Simulation summary

According to HSE06, monoclinic BaGeS3 (P2_1/c) has a theoretical band gap of 3.46 eV.
According to r2SCAN, Tb2MgPt2 (P4/mbm) has a density of 11.03 g/cm³, an energy above competing phases of 37 meV/atom and a states at Fermi level of 0.66 per eV per atom.
At the r²SCAN+rVV10 level, monoclinic BeY4Br5 (C2/m) shows a density of 4.57 g/cm³, an energy above competing phases of 5 meV/atom, a cohesive energy of 4.35 eV/atom and a states at Fermi level of 0.29 per eV per atom.
At the r²SCAN with the RPA's correction level, a neutral O vacancy in HfMoO4 (C2/m) shows an energy of a vacancy of O with the RPA's correction of 4.40 eV.
According to r²SCAN+rVV10, orthorhombic SnGa2MgN4 (Pmn2_1) has a volume of 12.5 Å³ per atom.
At the r2SCAN level, cubic RhRuSc2 (Fm-3m) shows a volume of 16.4 Å³ per atom.
Experiment gives Mo4O11 (Pna21) a volume of 15.03 Å³/atom (diffraction). At the r²SCAN+U level, monoclinic Mo4O11 (Pc) shows a volume of 15.4 Å³ per atom.
According to HSE06+D3, rhombohedral GeSb2Se4 (R3m) has a theoretical least direct gap of 0.29 eV, a theoretical band gap with spin-orbit coupling of 0.00 eV, a density of 6.00 g/cm³ and an energy above competing phases of 40 meV/atom.
According to r2SCAN, the (101) surface of RuBe3 (I4/mmm) has a work function of 4.81 eV.
According to r²SCAN+U, monoclinic Mn2BaSi2O7 (C2/c) has a bulk modulus of 67 GPa.
At the r²SCAN+rVV10 level, rhombohedral MnLi2I6 (R-3) shows a largest atomic moment of 3.58 μB, a magnetisation of 0.12 T and a lead of parallel spins over the best other order of 7 meV per magnetic atom.
At the r²SCAN, against HSE06's band edges level, an As dopant on a Si site (As_Si) in Zn2SiO4-IV shows a defect's donor level, below the conduction-band bottom of 1.13 eV and a defect's deepest level, from the nearer band edge of 1.13 eV.
According to r2SCAN, orthorhombic In4NiHo (Cmcm) (remark: 4f moments left out) has a net magnetic moment of 0.00 μB per atom.
At the r²SCAN+rVV10 level, monoclinic Sn2Ba6O (P2_1/c) shows a net magnetic moment of 0.00 μB per atom.
According to HSE06, MgHgSi2P4 (I-4) has a theoretical band gap of 2.20 eV.
According to HSE06, monoclinic Sb2OF8 (P2/c) has a theoretical band gap of 4.65 eV.
At the r²SCAN+rVV10 level, cubic BiK3Te3 (P2_13) shows a net magnetic moment of 0.00 μB per atom.
According to HSE06, as a correction to r²SCAN, the orthorhombic TaGaO4 (110) surface (Pnc2) has an electron affinity by HSE06 of 3.94 eV and an ionisation energy by HSE06 of 9.02 eV.
At the r2SCAN level, TiIrBe2 (Fm-3m) (remark: −1.06 eV and −0.94 eV on other faces) shows an adsorption energy of H by r2SCAN of -0.68 eV.
At the r2SCAN level, Ca16AgSi7O32 (Cm) (remark: the magnetic order is undecided) shows a net magnetic moment of 0.05 μB per atom.
At the r2SCAN level, the monoclinic BiSn8Be8As12P3 (110) surface (C2) (remark: may be polar) shows a surface energy of 0.82 J/m².
According to r²SCAN+rVV10, orthorhombic NbHfB2 (Amm2) has a shear modulus of 190 GPa and a Young's modulus of 450 GPa.
According to r²SCAN+U, monoclinic MoGdO4F (P2_1/c) has a shear modulus of 37 GPa and a Young's modulus of 96 GPa.
According to r²SCAN+rVV10, the cubic ordered Hg0.25Zn0.75S (110) surface (P-43m) has a surface energy of 0.59 J/m².